Computed values

We ran LAK on rhombohedral potassium niobium oxide (R3m) (remark: doubtful) and found that its directionally averaged hole effective mass (harmonic mean) is 1.660 m0.
When rock-salt zirconium monocarbide (at a pressure of 6 GPa) is calculated with PET-OMAD-S (machine-learned potential), the mean linear thermal expansivity at room temperature is 5.350 ×10⁻⁶ K⁻¹ and the mean Gruneisen parameter ⟨γ⟩ (300 K) is 1.483. In the lab, ZrC (Fm-3m) at ambient pressure shows a linear thermal expansion coefficient of 6.66 10⁻⁶/K (273 to 1273 K).
We ran PBEsol on ZrWAlC (P-6m2) (remark: doubtful: the k-mesh, or the interpolation on it, may be too coarse) and found that its e-ph coupling constant is 0.745.
When β-carborundum is calculated with WC, the electron effective mass is 0.29 m0. In the lab, SiC (F-43m) shows an electron mass of 0.31 m_e (zincblende).
When AlBNP (P3m1) is calculated with PET-OMat-S+D3(BJ) (machine-learned potential), the average lattice thermal conductivity at room temperature is 186.7 W/mK, the lattice thermal conductivity κ_⊥ (normal to c) at room temperature is 219.8 W/mK, the c-axis component of the lattice thermal conductivity tensor at room temperature is 120.6 W/mK and the directionally averaged lattice thermal conductivity at room temperature without isotope scattering is 191.1 W/mK.
We ran PBE on BGaP2 (P-4m2) and found that its directionally averaged hole effective mass (harmonic mean) is 0.245 m0.
When rock-salt scandium monoarsenide (Fm-3m) is calculated with PBEsol, the electron-phonon resistivity at 300 K is 14.1 μΩ-cm. In experiments on it, the resistivity is 219 μΩ cm (powder, 300 K, four-lead).
We ran r2SCAN on HfTaC2 (P4/mmm) (1 + 1 superlattice) and found that its electronic DOS in a window of about ±0.4 eV centered on the Fermi energy is 0.246 states/eV per atom, its isotropic shear modulus μ (Hill approximation) is 223.2 GPa, its VRH-averaged elastic modulus E is 533.7 GPa, its isotropically averaged Drude plasma energy is 6.729 eV, its ab-plane unscreened plasma frequency is 6.568 eV and its Drude plasma frequency for light polarized along c is 7.039 eV. Experiment gives HfTaC2 (alloy, Fm-3m) a Young's modulus of 549 GPa (95.7% dense).
We ran BLYP on Hf2Ge (I4/mcm) (-1.2% biaxial strain in the (001) plane) and found that its V/N is 19.8 Å³/atom.
When delta-tungsten mononitride (P-6m2) is calculated with PBEsol, the electronic DOS in a window of about ±0.2 eV centered on the Fermi energy is 0.489 states/eV per atom, the mean magnitude of the group velocity on the Fermi surface is 7.361 10⁵ m/s, the isotropically averaged Drude plasma energy is 8.543 eV, the ab-plane unscreened plasma frequency is 8.312 eV, the Drude plasma frequency for light polarized along c is 8.987 eV and the direction-averaged resistivity scaling figure of merit (ρ_0λ) is 5.183 10⁻¹⁶ Ω m².
When cubic boron nitride is calculated with PBEsol on HSE06 bands+SOC, the one-third of the trace of the electron mobility tensor at room temperature is 1143 cm² V⁻¹ s⁻¹, the 300 K electron mobility averaged within the strain plane is 1143 cm² V⁻¹ s⁻¹, the electron drift mobility at room temperature, perpendicular to the strain plane is 1143 cm² V⁻¹ s⁻¹, the μ_p at room temperature (isotropic average) is 343.6 cm² V⁻¹ s⁻¹, the average hole mobility in the strained plane at room temperature is 343.6 cm² V⁻¹ s⁻¹ and the μ_h (300 K, perpendicular to the strained plane) is 343.6 cm² V⁻¹ s⁻¹. Measurements on it find an electron mobility of 200 cm²/(V s) (zincblende, n-type, highest achieved, donor density 6e16 cm-3) and a hole mobility of 500 cm²/(V s) (cubic, 300 K).
When rock-salt sodium bromide ((110) plane strained biaxially by -1.5%) is calculated with PBEsol (remark: without LO-TO splitting), the highest Γ-point phonon frequency is 155 1/cm. In the lab, NaBr (Fm-3m) shows a highest zone-centre phonon of 135 cm⁻¹ (film, far-infrared transmission).
We ran PBEsol on AlCuAg (P3m1) and found that its wavenumber of the lowest-lying optical phonon at the Brillouin zone centre (negative if imaginary) is 84.37 1/cm, its e-ph resistivity at room temperature (I ∥ ab) is 7.119 μΩ-cm, its c-axis ρ_e-ph at room temperature is 6.026 μΩ-cm, its e-ph coupling constant is 0.335 and its electron mean free path at room temperature is 14.47 nm.
We ran PET-OMat-S (machine-learned potential) on tetragonal lead titanium oxide (P4mm) (at a pressure of 10 GPa) and found that its average lattice thermal conductivity at room temperature is 4.977 W/mK, its lattice thermal conductivity κ_⊥ (normal to c) at room temperature is 5.495 W/mK, its c-axis component of the lattice thermal conductivity tensor at room temperature is 3.939 W/mK and its directionally averaged lattice thermal conductivity at room temperature without isotope scattering is 4.994 W/mK. Experiment gives PbTiO3 (P4mm) at ambient pressure a thermal conductivity of 2 W/(m K) (single crystal).
When zirconium oxide (P4₂/nmc) is calculated with PBEsol, the calculated band-gap energy is 4.01 eV. Measurements on it find a band gap of 5.8 eV (tetragonal).
When rock-salt scandium mononitride (Fm-3m) ((001) plane strained biaxially by +1.5%) is calculated with r2SCAN, the V/N is 11.6 Å³/atom. When unstrained ScN (Fm-3m) is measured, the volume is 11.46 Å³/atom (diffraction).
When RuRhAgAl (F-43m) is calculated with LDA, the V/N is 13.9 Å³/atom.
We ran PBEsol on calcium carbodiimide (R-3m) ([0001] axis strained uniaxially by +1.5%) and found that its wavenumber of the lowest-lying optical phonon at the Brillouin zone centre (negative if imaginary) is 245.5 1/cm, its average lattice thermal conductivity at room temperature is 18.50 W/mK, its lattice thermal conductivity κ_⊥ (normal to c) at room temperature is 17.24 W/mK, its c-axis component of the lattice thermal conductivity tensor at room temperature is 21.02 W/mK and its directionally averaged lattice thermal conductivity at room temperature without isotope scattering is 18.77 W/mK.
When RuLaSi₃ (I4mm) is calculated with PBEsol, the V/N is 17.7 Å³/atom.
We ran SevenNet-l3i5 (machine-learned potential) on potassium tetrabromopalladate (P4/mmm) ([001] axis strained uniaxially by +3%) and found that its V/N is 36.9 Å³/atom. As measured, unstrained K2PdBr4 (P4/mmm) has a volume of 33.79 Å³/atom (diffraction).
When MgZnSe2 (P3m1) is calculated with PBEsol, the electron effective mass is 0.13 m0.
We ran SCAN on ordered Sn₀.₂₅Si₀.₇₅ (P-4m2) and found that its V/N is 23.2 Å³/atom.
When AuLuGe (P6₃mc) is calculated with r2SCAN, the V/N is 19.9 Å³/atom. Experimentally, it has a volume of 19.68 Å³/atom (diffraction).
We ran PBEsol on VHf₂CN₂ (P3m1) and found that its wavenumber of the lowest-lying optical phonon at the Brillouin zone centre (negative if imaginary) is 101.9 1/cm.
We ran PBEsol on WNbMo2 (Fm-3m) (on the lattice of TaNbMo2) and found that its electron-phonon resistivity at 300 K is 5.2 μΩ-cm.
We ran r2SCAN on Al₃RuPtRh (P4mm) and found that its e-ph resistivity at room temperature (I ∥ ab) is 9.014 μΩ-cm, its c-axis ρ_e-ph at room temperature is 7.026 μΩ-cm, its e-ph coupling constant is 0.236 and its electron mean free path at room temperature is 41.33 nm.
We ran PBE on Ti₂ZrB₆ (R-3m) and found that its V/N is 9.2 Å³/atom.
When hexagonal close-packed osmium (at a pressure of 3 GPa) is calculated with PBE, the electronic DOS in a window of about ±0.2 eV centered on the Fermi energy is 0.595 states/eV per atom, the mean magnitude of the group velocity on the Fermi surface is 7.751 10⁵ m/s, the isotropically averaged Drude plasma energy is 8.418 eV, the ab-plane unscreened plasma frequency is 7.932 eV, the Drude plasma frequency for light polarized along c is 9.313 eV and the direction-averaged resistivity scaling figure of merit (ρ_0λ) is 5.560 10⁻¹⁶ Ω m².
When zinc-blende cadmium(II) telluride (F-43m) ((001) plane strained biaxially by +0.5%) is calculated with HSE06@PBE, the calculated band-gap energy is 1.42 eV. Experimentally, unstrained CdTe (zincblende, F-43m) has a band gap of 1.49 eV (298 K, direct).
We ran PET-MAD-S 1.6 (machine-learned potential) on hawleyite (cadmium(II) sulfide) ((111) plane strained biaxially by -0.75%) and found that its V/N is 25.2 Å³/atom. Experimentally, unstrained CdS (F-43m) has a volume of 24.81 Å³/atom (diffraction).
When Heusler AlRu₂Nb (at a pressure of 9 GPa) is calculated with LDA, the electronic DOS in a window of about ±0.2 eV centered on the Fermi energy is 0.096 states/eV per atom.
When Co₆MoTi (P-6m2) is calculated with SevenNet-l3i5 (machine-learned potential), the isotropic shear modulus μ (Hill approximation) is 59.24 GPa, the VRH-averaged elastic modulus E is 162.5 GPa, the second-order elastic constant C11 is 289.4 GPa, the second-order elastic constant C12 is 192.4 GPa, the second-order elastic constant C13 is 148.2 GPa and the second-order elastic constant C33 is 349.4 GPa.